DFT results

## ordered Sn0.5Ge0.125Si0.375 (#160), +6.75% shear strain between [1-100] and [0001]
SevenNet-l3i5 (machine-learned potential) results
lowest optical phonon at the zone centre (negative if imaginary): 26.24 cm⁻¹

## CsRb3Sr2Ca2As4 (#42), at 1 GPa
PBEsol results
lowest optical phonon at the zone centre (negative if imaginary): 33.21 cm⁻¹

## K2InCl5 (C2)
CAM-B3LYP+SOC results
lowest optical phonon at the zone centre (negative if imaginary): 50.70 cm⁻¹

## CdIn2SiO6 (#146), +1.5% biaxial strain in the (0001) plane
r²SCAN results
lowest optical phonon at the zone centre (negative if imaginary): 99.15 cm⁻¹
mean electronic relative permittivity: 4.292
long-wavelength refractive index (mean over directions): 2.072
birefringence (extraordinary less ordinary index): -0.075

## normal spinel magnesium aluminate, -0.8% uniaxial strain along [110]
r²SCAN results
lowest optical phonon at the zone centre (negative if imaginary): 268.2 cm⁻¹
mean lattice thermal conductivity at 300 K: 38.28 W/(m K)
mean lattice thermal conductivity at 300 K with a single isotope of each element: 38.77 W/(m K)
expt.: unstrained MgAl2O4 (spinel, Fd-3m): thermal conductivity 0.15 W/(cm K), or 15 W/(m K) (single crystal, 298 K)

## NaCdI3 (#12)
r²SCAN+D3(BJ) results
lowest optical phonon at the zone centre (negative if imaginary): 19.70 cm⁻¹
mean electronic relative permittivity: 4.088
long-wavelength refractive index (mean over directions): 2.022

## ordered Nb0.5Ta0.5Mo2 (#156)
PBEsol results
lowest optical phonon at the zone centre (negative if imaginary): 163.9 cm⁻¹
resistivity from phonons at 300 K (in the basal plane): 4.519 μΩ cm
resistivity from phonons at 300 K (along c): 5.435 μΩ cm
electron-phonon coupling constant λ: 0.251
electrons' mean free path at 300 K: 17.72 nm

## B4P3N (Imm2)
r²SCAN+rVV10 results
lowest optical phonon at the zone centre (negative if imaginary): 19.64 cm⁻¹

## InGa2AlP4 (#38)
PBEsol results
lowest optical phonon at the zone centre (negative if imaginary): 61.19 cm⁻¹
mean lattice thermal conductivity at 300 K: 34.29 W/(m K)
mean lattice thermal conductivity at 300 K with a single isotope of each element: 34.92 W/(m K)

## BaCaN4 (C2)
r²SCAN results
lowest optical phonon at the zone centre (negative if imaginary): 123.2 cm⁻¹

## rutile GeO2 (P42/mnm)
PBEsol results
lowest optical phonon at the zone centre (negative if imaginary): 148.4 cm⁻¹
mean electronic relative permittivity: 4.465
long-wavelength refractive index (mean over directions): 2.113
birefringence (extraordinary less ordinary index): 0.072
expt.: electronic permittivity 4.1 (in the basal plane), refractive index 2.016 (crystalline, 6-coordinated Ge, at 589 nm, mean over crystal directions if anisotropic); GeO2 (hexagonal, P3121): size of the birefringence 0.04

## Mg2HfO4 (#12), -0.75% biaxial strain in the (100) plane
PBEsol results
lowest optical phonon at the zone centre (negative if imaginary): 141.7 cm⁻¹
mean electronic relative permittivity: 3.448
long-wavelength refractive index (mean over directions): 1.857

## HfV2S4Se2 (#164), on the lattice of TiV2S4Se2
r²SCAN+rVV10 results
lowest optical phonon at the zone centre (negative if imaginary): 27.87 cm⁻¹

## xenotime-type lutetium phosphate, at 6 GPa
PBEsol results
lowest optical phonon at the zone centre (negative if imaginary): 85.65 cm⁻¹
mean electronic relative permittivity: 3.435
long-wavelength refractive index (mean over directions): 1.853
birefringence (extraordinary less ordinary index): 0.096
expt.: LuPO4 (I41/amd) at ambient pressure: refractive index 1.855 (at 589 nm, along c)

## cubic diamond (carbon), -0.5% uniaxial strain along [110]
r²SCAN results
lowest optical phonon at the zone centre (negative if imaginary): 1322 cm⁻¹
mean lattice thermal conductivity at 300 K: 2391 W/(m K)
mean lattice thermal conductivity at 300 K with a single isotope of each element: 3427 W/(m K)
expt.: unstrained C (diamond, Fd-3m): thermal conductivity 2000 W/(m K) (type I)

## ZrWMo2Si8 (P4/mmm)
HSE06 results
lowest optical phonon at the zone centre (negative if imaginary): 104.1 cm⁻¹